Calculated properties

## SrSnP$_{2}$O$_{8}$ (C2/m), substitutional As impurity at the P site ($\mathrm{As_{P}}$), 1 out of 6
PBEsol+D3(BJ) results
theoretical largest E$_{g}$ near the Fermi energy: 3.541 eV
theoretical HOMO-LUMO gap: 3.541 eV
measured: undoped SrSnP2O8 (phase not stated): optical gap 3.76 eV (UV absorption edge, UV-Vis absorption)

## SrGeN$_{2}$ (P2$_{1}$/c), neutral N vacancy ($\mathrm{V_{N}}$) (3-fold site), supercell of 32 atoms
ωB97X results
remark: doubtful
theoretical largest E$_{g}$ near the Fermi energy: 5.843 eV

## Cd$_{7}$S$_{6}$Se (R3m)
LDA results
theoretical largest E$_{g}$ near the Fermi energy: 0.439 eV
theoretical HOMO-LUMO gap: 0.439 eV

## Ag$_{2}$O$_{3}$ (Fdd2)
HSE06 results
theoretical largest E$_{g}$ near the Fermi energy: 1.735 eV
theoretical HOMO-LUMO gap: 1.735 eV

## Rb2PdP2 (Cmcm)
RS-DDH results
theoretical largest E$_{g}$ near the Fermi energy: 1.994 eV
theoretical HOMO-LUMO gap: 1.994 eV

## MgZnSSe (P6$_{3}$mc), neutral Mg vacancy ($\mathrm{V_{Mg}}$), supercell of 32 atoms
DD-RSH-CAM results
remark: doubtful: the moment doesn't fit the electron count, so bands are partly filled on this k-mesh
theoretical largest E$_{g}$ near the Fermi energy: 2.623 eV
theoretical HOMO-LUMO gap: 0.000 eV
net spin magnetic moment per cell: 1 μ_B
max. atomic spin moment m$_{s}$: 0.261 μ_B

## tetragonal AgInS$_{2}$, substitutional Si impurity at the Ag site ($\mathrm{Si_{Ag}}$), 1 out of 10
HSE06 results
theoretical largest E$_{g}$ near the Fermi energy: 1.172 eV
theoretical HOMO-LUMO gap: 0.000 eV
measured: undoped AgInS2 (chalcopyrite, I-42d): band gap 1.88 eV (300 K, direct)

## Mg$_{3}$ZnSn$_{2}$O$_{8}$ (Imm2), neutral O vacancy ($\mathrm{V_{O}}$) (next to 1 Mg, 2 Sn and 1 Zn), supercell of 28 atoms
HSE06 results
theoretical largest E$_{g}$ near the Fermi energy: 2.223 eV
theoretical HOMO-LUMO gap: 2.223 eV

## BaZrSiO$_{5}$ (C2/c), neutral Zr vacancy ($\mathrm{V_{Zr}}$), supercell of 32 atoms
r2SCAN+D3(BJ) results
theoretical largest E$_{g}$ near the Fermi energy: 3.037 eV
theoretical HOMO-LUMO gap: 0.937 eV

## HfGeSiN$_{4}$ (I2$_{1}$2$_{1}$2$_{1}$), substitutional Sb impurity at the Si site ($\mathrm{Sb_{Si}}$), 1 out of 4
GGA-PBEsol results
theoretical largest E$_{g}$ near the Fermi energy: 1.256 eV
theoretical HOMO-LUMO gap: 0.000 eV

## Sc$_{4}$In$_{3}$N$_{7}$ (R3)
WC results
theoretical largest E$_{g}$ near the Fermi energy: 1.766 eV
theoretical HOMO-LUMO gap: 1.766 eV

## Mg$_{2}$Cd$_{2}$S$_{3}$Se (Cmmm), neutral Cd-on-Mg antisite defect ($\mathrm{Cd_{Mg}}$), supercell of 32 atoms
r2SCAN+D4 results
theoretical largest E$_{g}$ near the Fermi energy: 0.509 eV
theoretical HOMO-LUMO gap: 0.509 eV

## Cd3Zn3S2Se4 (Pm), Cl substituting for S (next to 2 Cd and 2 Zn), 1 in 4
GGA-PBEsol results
theoretical largest E$_{g}$ near the Fermi energy: 0.515 eV
theoretical HOMO-LUMO gap: 0.000 eV

## Ba$_{2}$InTaO$_{6}$ (Fm$\bar{3}$m), substitutional Sr impurity at the Ba site ($\mathrm{Sr_{Ba}}$), 1 out of 8
evGW0@r2SCAN results
theoretical largest E$_{g}$ near the Fermi energy: 6.306 eV
theoretical HOMO-LUMO gap: 6.306 eV

## W$_{2}$Se$_{3}$Te (P$\bar{6}$m2), substitutional As impurity at the Se site ($\mathrm{As_{Se}}$) (site 3 of 3), 1 out of 18
r2SCAN+D3(BJ) results
remark: doubtful
theoretical largest E$_{g}$ near the Fermi energy: 0.394 eV

## YIn6GaN8 (P-42m)
GGA-PBEsol results
theoretical largest E$_{g}$ near the Fermi energy: 0.434 eV
theoretical HOMO-LUMO gap: 0.434 eV

## GeSiO$_{4}$ (Cmmm), substitutional S impurity at the O site ($\mathrm{S_{O}}$) (next to 2 Ge and 1 Si), 1 out of 32
HISS results
theoretical largest E$_{g}$ near the Fermi energy: 5.321 eV
theoretical HOMO-LUMO gap: 5.321 eV

## delafossite CuInO$_{2}$ (R$\bar{3}$m), substitutional Pt impurity at the In site ($\mathrm{Pt_{In}}$), 1 out of 7
TPSS results
theoretical largest E$_{g}$ near the Fermi energy: 0.405 eV
theoretical HOMO-LUMO gap: 0.000 eV

## MnTiVSe$_{4}$ (P1), substitutional Sn impurity at the Ti site ($\mathrm{Sn_{Ti}}$), 1 out of 4
HSE06 results
theoretical largest E$_{g}$ near the Fermi energy: 0.947 eV
theoretical HOMO-LUMO gap: 0.947 eV
net spin magnetic moment per cell: 0.000 μ_B
max. atomic spin moment m$_{s}$: 4.548 μ_B

## CdHg2Se2Te (Cm), S substituting for Te, 1 in 6
r2SCAN0 results
theoretical largest E$_{g}$ near the Fermi energy: 1.250 eV
theoretical HOMO-LUMO gap: 1.250 eV

## Sn$_{4}$Ge$_{4}$S$_{3}$Se$_{5}$ (Pm)
rVV10 results
theoretical largest E$_{g}$ near the Fermi energy: 0.838 eV
theoretical HOMO-LUMO gap: 0.838 eV

## Sn$_{2}$Si$_{3}$C$_{2}$Ge$_{3}$ (C2), substitutional In impurity at the Sn site ($\mathrm{In_{Sn}}$), 1 out of 6
HSE06 results
theoretical largest E$_{g}$ near the Fermi energy: 0.312 eV
theoretical HOMO-LUMO gap: 0.000 eV

## Ge$_{4}$SSe$_{3}$ (Pm), neutral S vacancy ($\mathrm{V_{S}}$) (site 1 of 2), supercell of 32 atoms
HSEsol results
theoretical largest E$_{g}$ near the Fermi energy: 0.842 eV
theoretical HOMO-LUMO gap: 0.842 eV
measured: GeS0.25Se0.75 (alloy, Pnma): band gap 1.27 eV (nanostructure, diffuse reflectance)

## Si$_{2}$SSe$_{3}$ (Cm), substitutional Cl impurity at the Se site ($\mathrm{Cl_{Se}}$) (site 3 of 3), 1 out of 18
HSE06+D3 results
theoretical largest E$_{g}$ near the Fermi energy: 2.272 eV
theoretical HOMO-LUMO gap: 0.713 eV
net spin magnetic moment per cell: 1 μ_B
max. atomic spin moment m$_{s}$: 0.141 μ_B